{"compound": "LuTiNbAl", "space_group": "Pmm2", "method": "PBE", "density ρ [g/cm³]": 7.214, "average nearest-neighbor distance [Å]": 2.910, "lattice constant a [Å]": 2.966, "lattice parameter b [Å]": 4.900, "unit-cell parameter c [Å]": 5.429, "average of the 12 shortest interatomic distances from the Ti site [Å]": 3.036}
{"compound": "TiGe", "space_group": "R-3m, rhombohedral", "method": "PBE", "density ρ [g/cm³]": 6.085, "average nearest-neighbor distance [Å]": 2.757, "lattice constant a [Å]": 2.964, "unit-cell parameter c [Å]": 12.97, "average of the 12 shortest interatomic distances from the Ge site [Å]": 2.860, "experiment": "TiGe (orthorhombic, Pmm2): density = 5.86 g/cm³"}
{"compound": "Pb2TaSnO6", "space_group": "P4/mmm", "method": "r²SCAN", "density ρ [g/cm³]": 9.745, "average nearest-neighbor distance [Å]": 2.186, "lattice constant a [Å]": 5.814, "unit-cell parameter c [Å]": 4.084, "average of the 12 shortest interatomic distances from the Pb site [Å]": 2.901}
{"compound": "NaLiSe", "space_group": "P4/nmm, tetragonal", "method": "PBEsol", "density ρ [g/cm³]": 2.781, "average nearest-neighbor distance [Å]": 2.730, "lattice constant a [Å]": 4.512, "unit-cell parameter c [Å]": 6.390, "average of the 4 shortest interatomic distances from the Li site [Å]": 2.651}
{"compound": "rock-salt AgF", "space_group": "Fm-3m", "method": "PBEsol", "density ρ [g/cm³]": 7.216, "average nearest-neighbor distance [Å]": 2.444, "lattice constant a [Å]": 4.888, "average of the 6 shortest interatomic distances from the Ag site [Å]": 2.444, "experiment": "density = 7.076 g/cm³ (rock salt (B1)), a = 4.92 Å (rocksalt, 298 K)"}
{"compound": "Ge11Sn", "space_group": "P3m1, trigonal", "method": "r²SCAN", "density ρ [g/cm³]": 5.322, "average nearest-neighbor distance [Å]": 2.470, "lattice constant a [Å]": 4.070, "unit-cell parameter c [Å]": 19.96, "average of the 4 shortest interatomic distances from the Sn site [Å]": 2.583}
{"compound": "PbSiGe2", "space_group": "R3m, rhombohedral", "method": "PBEsol", "density ρ [g/cm³]": 6.067, "average nearest-neighbor distance [Å]": 2.484, "lattice constant a [Å]": 4.168, "unit-cell parameter c [Å]": 20.77, "average of the 4 shortest interatomic distances from the Pb site [Å]": 2.665}
{"compound": "rock salt scandium nitride", "space_group": "Fm-3m, cubic", "method": "PBE", "density ρ [g/cm³]": 4.280, "average nearest-neighbor distance [Å]": 2.253, "lattice constant a [Å]": 4.506, "average of the 6 shortest interatomic distances from the Sc site [Å]": 2.253, "experiment": "density = 4.34 g/cm³ (NaCl type, 298 K), a = 4.44 Å (diffraction)"}
{"compound": "NbAs", "space_group": "Fm-3m", "method": "PBEsol", "density ρ [g/cm³]": 7.867, "average nearest-neighbor distance [Å]": 2.607, "lattice constant a [Å]": 5.213, "average of the 6 shortest interatomic distances from the As site [Å]": 2.607, "experiment": "NbAs (tetragonal, I41md): density = 7.93 g/cm³"}
{"compound": "CoCu3", "space_group": "I4/mmm", "method": "PBEsol", "density ρ [g/cm³]": 9.315, "average nearest-neighbor distance [Å]": 2.494, "lattice constant a [Å]": 3.577, "unit-cell parameter c [Å]": 6.955, "average of the 12 shortest interatomic distances from the Co site [Å]": 2.506}
{"compound": "Y2HfGeO7", "space_group": "Cm, monoclinic", "method": "PBE", "density ρ [g/cm³]": 6.361, "average nearest-neighbor distance [Å]": 1.986, "lattice constant a [Å]": 26.36, "lattice parameter b [Å]": 3.652, "unit-cell parameter c [Å]": 5.899, "∠(a, c) of the conventional cell [°]": 95.98}
{"compound": "TlAlTi2S6", "space_group": "Pmm2, orthorhombic", "method": "PBEsol", "density ρ [g/cm³]": 3.584, "average nearest-neighbor distance [Å]": 2.295, "lattice constant a [Å]": 4.688, "lattice parameter b [Å]": 9.217, "unit-cell parameter c [Å]": 5.570, "average of the 4 shortest interatomic distances from the Al site [Å]": 2.273}
{"compound": "VFe4", "space_group": "Fmmm, orthorhombic", "method": "PBEsol", "density ρ [g/cm³]": 8.174, "average nearest-neighbor distance [Å]": 2.423, "lattice constant a [Å]": 2.855, "lattice parameter b [Å]": 3.948, "unit-cell parameter c [Å]": 19.78, "average of the 8 shortest interatomic distances from the V site [Å]": 2.449}
{"compound": "InGaSbAs", "space_group": "Cm", "method": "r²SCAN", "density ρ [g/cm³]": 5.501, "average nearest-neighbor distance [Å]": 2.577, "lattice constant a [Å]": 14.40, "lattice parameter b [Å]": 4.321, "unit-cell parameter c [Å]": 12.29, "∠(a, c) of the conventional cell [°]": 115.4}
{"compound": "Cs2TlBiBr6", "space_group": "P4/mmm, tetragonal", "system": "P4/mmm atomic arrangement with 67% mixed pairs", "method": "PBE", "density ρ [g/cm³]": 4.354, "average nearest-neighbor distance [Å]": 3.181}
{"compound": "Li6Hf2Se7", "space_group": "C2/c, monoclinic", "method": "PBE", "density ρ [g/cm³]": 4.874, "average nearest-neighbor distance [Å]": 2.604, "lattice constant a [Å]": 13.40, "lattice parameter b [Å]": 7.655, "unit-cell parameter c [Å]": 12.88, "∠(a, c) of the conventional cell [°]": 101.2}